Simulation summary

AgCl (space group P63mc) was studied in WC (remark: without LO-TO splitting), where its ω_max(Γ) equals 211 cm-1. In the lab, AgCl (Fm-3m) shows a highest zone-centre phonon of 105 cm⁻¹ (290 K, far-infrared reflection).
CoSn4 (space group #68) (at the lattice parameters of AuSn4) was studied in MACE-MPA-0 (machine-learned potential) (remark: without LO-TO splitting), where its ω_max(Γ) equals 141 cm-1.